r2SCAN meta-GGA run on RhIrCr6 in Pm-3, +2% biaxial strain in the (001) plane, other dimensions held (remark: doubtful) finished: elastic strain energy = 19.12 meV per atom
DFT-LDA run on AgH4C2N3Te2 in P21/c finished: cell volume per atom = 15 Å3/atom
r2SCAN meta-GGA run on Mn3LiO6 in C2/m (remark: doubtful: two programs disagree under PBEsol) finished: largest atomic spin magnetic moment = 3.708 Bohr magnetons
DFT (PBEsol) run on Ni3Pt2Co3Fe8 in Amm2 finished: maximum first-shell Co–neighbour separation r_max = 2.590 angstrom
SevenNet-0 (machine-learned potential) run on Cu2PtCo2 in R-3m finished: second-order elastic constant C44 = 44.95 GPa, Poisson's ratio (Voigt–Reuss–Hill average) = 0.368, polycrystalline longitudinal sound velocity = 4.704 km/s, S-wave velocity of the polycrystalline material = 2.148 km/s, Debye characteristic temperature from elastic data = 310.9 K
SevenNet-l3i5 (machine-learned potential) run on Cs2GeF6 in Fm-3m finished: cell volume per atom = 22 Å3/atom [expt.: volume 20.18 Å³/atom (diffraction)]
HSE06+D3(BJ) run on HfSn3S6Te2 in P3m1 finished: density of electronic states g(E) within roughly 0.4 eV on either side of the Fermi level = 0.121 states/eV per atom
HSE12 run on AgInSe2 in R3m finished: calculated band-gap energy = 0.0 eV [expt.: AgInSe2 (chalcopyrite, I-42d): band gap 1.2 eV (298 K)]
HSE06 hybrid DFT run on In2Ca2SrAs4 in P1, P1 order finished: calculated band-gap energy = 0.9 eV
r²SCAN+rVV10 run on AgNi4Pt5 in P4/mmm finished: magnetic moment = 0.5 μB/atom
DFT (PBEsol) run on NiPt4Fe4 in I4/mmm finished: cell volume per atom = 13 Å3/atom
HSE06 hybrid DFT run on CrLaO4 in I4_1/a, spins alternating (001) planes finished: calculated band-gap energy = 2.1 eV